Calculated properties

W$_{3}$TeSe$_{5}$ [P$\bar{6}$2m, No. 189] by r²SCAN+rVV10 → net magnetization 0.00 Bohr magnetons per atom
orthorhombic GaLaO$_{3}$ by hybrid DFT (HSE06) → theoretical smallest valence-to-conduction band separation at the same k-point 5.51 eV, theoretical band gap with SOC 5.42 eV [expt.: band gap 4.4 eV, band gap 4.4 eV (orthorhombic perovskite)]
BiAsO$_{3}$ [Pna2$_{1}$, No. 33] by DFT (r2SCAN) → density 6.44 g/cm³, formation energy with respect to competing phases 40 meV atom⁻¹, E$_{coh}$ per atom 4.04 eV/atom
HfGe$_{7}$Se$_{16}$ [P$\bar{4}$, No. 81], (110) slab by r²SCAN+rVV10 → surface energy per unit area 0.50 J/m²
Ba7LaTa15TcO48 [P3] by PBE0 → density 7.01 g/cm³, formation energy with respect to competing phases 13 meV atom⁻¹
Ag$_{2}$BaSiSe$_{4}$ [I$\bar{4}$2m, No. 121] by r²SCAN+rVV10 → volume 25.7 A^3/atom
Zn2SnSiN4 [Pmn21] by r²SCAN+rVV10 → density 5.94 g/cm³, formation energy with respect to competing phases 20 meV atom⁻¹, E$_{coh}$ per atom 4.40 eV/atom
BiMgCs [P4/nmm, No. 129] by hybrid DFT (HSE06) → theoretical smallest valence-to-conduction band separation at the same k-point 1.10 eV